Q: What does DFT (PBEsol) give for FeNiSbCl (space group P3m1)?
A: The cell volume per atom is 16.7 A^3/atom.

Q: What does r2SCAN meta-GGA give for Ti5HfC3N3 (space group Pm) (+1.5% shear deformation between [001] and [010])?
A: The electronic density of states near the Fermi level (within about 0.4 eV) is 0.306 states/eV per atom.

Q: What does r2SCAN meta-GGA give for PtCoPAs (space group Pmm2)?
A: The crystallographic density Dx is 10.16 g/cc, the mean NN distance is 2.373 Å, the a is 3.559 Å, the lattice constant b is 5.301 Å, the lattice constant c is 6.234 Å and the mean bond length between the Pt site and its 8 nearest neighbours is 2.573 Å.

Experiment gives unstrained BaTiO3 (Pm-3m) a band gap of 3.41 eV (thermal gap from high-temperature equilibrium conductivity (above 600 C), conductivity minimum vs PO2).
Q: What does GW (G₀W₀@PBE) give for cubic BaTiO3 (space group Pm-3m) (-4.5% biaxial strain in the (001) plane, other dimensions held)?
A: The calculated band-gap energy is 3.25 eV.

Q: What does HSE06@PBE give for Al3P2As (space group P3m1) (+3.38% shear deformation between [11-20] and [1-100])?
A: The calculated minimum vertical band gap is 3.064 eV.

Q: What does GW (G₀W₀@PBE) give for InYLi2O4 (space group I-4m2)?
A: The calculated band-gap energy is 4.21 eV.

Task: estimate the PET-OMat-S (machine-learned potential) result for MgLi2SiGe2 (space group R3m).
Answer: G_VRH 23.18 GPa, Hill-averaged Young's modulus 59.25 GPa, second-order elastic constant C11 73.00 GPa, second-order elastic constant C12 36.68 GPa, second-order elastic constant C13 21.91 GPa and second-order elastic constant C33 93.97 GPa

Q: What does SevenNet-l3i5 (machine-learned potential) give for VNbHf2N4 (space group C2/m) (under uniaxial strain of +1.6% in the [010] direction)?
A: The E_strained − E_unstrained is 2.061 meV/atom and the applied uniaxial stress (σ > 0 for tension) is 3.847 GPa.

Q: What does PET-MAD-S 1.6 (machine-learned potential) give for CdZnSeTe (space group R3m) (+1.5% uniaxial strain along [1-100]) (remark: without LO-TO splitting)?
A: The ω_max(Γ) is 202 cm-1.

Experimentally, SiO2 (P42/mnm) has an optical gap of 8.75 eV (single crystal, 290 K, optical absorption threshold).
Q: What does PBE+D3(BJ) give for high cristobalite (silicon dioxide)?
A: The calculated minimum vertical band gap is 6.367 eV.

Task: estimate the DFT (PBE) result for chromium(II) orthosilicate (space group Fddd) (under uniaxial strain of +1.5% in the [001] direction).
Answer: magnetic moment per atom 0.00 Bohr magnetons per atom

Task: estimate the DFT (PBEsol) result for sodium lanthanum titanate (space group I-42m) (remark: without LO-TO splitting).
Answer: ω_max(Γ) 818 cm-1

Task: estimate the r2SCAN meta-GGA result for Hf4WSi5 (space group R-3m) (at 3 GPa).
Answer: a 3.703 Å, lattice constant c 45.28 Å, crystallographic density Dx 9.617 g/cc, mean NN distance 2.602 Å, d_min(Hf–first shell) 2.648 Å and distance from hafnium to the furthest atom in its first coordination sphere 2.654 Å

Task: estimate the DFT (PBE) result for ordered PbTe0.5S0.5 (space group R-3m) ((0001)-plane biaxial strain: +1.5%).
Answer: relative change in the (0001) interplanar spacing -1.542 %

Q: What does DFT (PBE) give for Ga3LuO6 (space group Cm)?
A: The electron band mass is 0.26 m0.

When unstrained CdS (greenockite, P63mc) is measured, the band gap is 2.4 eV.
Task: estimate the HSE06@PBE result for wurtzite cadmium sulphide (under uniaxial strain of +1.2% in the [0001] direction).
Answer: calculated band-gap energy 2.09 eV